- Be2Cd3STe4 (#44), at 8 GPa: DFT-HSE06 calculated VBM–CBM gap 2.05 eV
- BaCoIrO6 (#149): LAK calculated VBM–CBM gap 0.18 eV
- Co5NiAl2 (I4/mmm): DFT-HSE06 calculated VBM–CBM gap 0.00 eV
- CoNi2Al (R-3m): DFT-HSE06 calculated VBM–CBM gap 0.00 eV
- ordered Mg0.2Cd0.4Zn0.4Se (#44): DD-RSH-CAM calculated VBM–CBM gap 2.59 eV
- FeMn3B2 (#42), +2% biaxial strain in the (001) plane: DFT-PBEsol calculated VBM–CBM gap 0.00 eV
- kesterite-type Cu2MnGeS4: DFT-HSE06 calculated VBM–CBM gap 2.13 eV [measured: Cu2MnGeS4 (orthorhombic wurtz-stannite, Pmn21): band gap = 2.21 eV (powder, diffuse reflectance UV-vis-NIR)]
- GaCl2Br (#12), at 1.5 GPa: PBEsol+D3(BJ) calculated VBM–CBM gap 3.48 eV
- orthorhombic GeS (#62), -1.6% uniaxial strain along [001]: DFT (LDA) (remark: doubtful: it relaxed to a cell whose proportions differ from the given one's by over 8%) calculated VBM–CBM gap 0.57 eV [measured: unstrained GeS (Pnma): band gap = 1.6 eV]
- TaNb2 (#65): HISS+SOC calculated VBM–CBM gap 0.00 eV
- ordered Al0.5In0.5SiS3 (#8): HISS calculated VBM–CBM gap 2.26 eV
- Sr2CdB2O6 (#12): HISS calculated VBM–CBM gap 5.98 eV
- Ba2TiOS3 (#71), on the lattice of Ba2HfOS3: DFT-HSE06 calculated VBM–CBM gap 1.81 eV
- FeInF6 (#148): DFT (LDA) (remark: not the ground state) calculated VBM–CBM gap 1.00 eV
- La4O4TeS (#65): r2SCAN+D4 calculated VBM–CBM gap 2.81 eV
- ScGeS (#129): HSEsol calculated VBM–CBM gap 0.00 eV
- NbRhBi (F-43m): HISS calculated VBM–CBM gap 0.00 eV
- ordered Mg0.5Cd0.5O (#166): DD-RSH-CAM calculated VBM–CBM gap 4.15 eV
- orthorhombic Ba2In2O5, +2.4% uniaxial strain along [100], other dimensions held: r2SCAN+D4 calculated VBM–CBM gap 1.33 eV [measured: Ba2In2O5 (Ima2): optical gap = 2.94 eV (at an unstated temperature, by diffuse reflectance spectroscopy, on a polycrystal)]
- Ba2MgSeO6 (#225): evGW0@PBEsol calculated VBM–CBM gap 3.38 eV
- CaCuCN (P4/nmm): HISS calculated VBM–CBM gap 0.00 eV
- ordered Hf0.5Zr0.5SeTe (#12), -2.4% biaxial strain in the (100) plane, other dimensions held: HSE06+D3(BJ) calculated VBM–CBM gap 0.00 eV
- CdPbF6 (R-3), +3% biaxial strain in the (0001) plane, other dimensions held: DFT-HSE06 (remark: doubtful: it relaxed to a cell whose proportions differ from the given one's by over 8%) calculated VBM–CBM gap 4.09 eV
- TiPt2Ni (P4/mmm), on the lattice of ZrPt2Ni: DFT-PBEsol calculated VBM–CBM gap 0.00 eV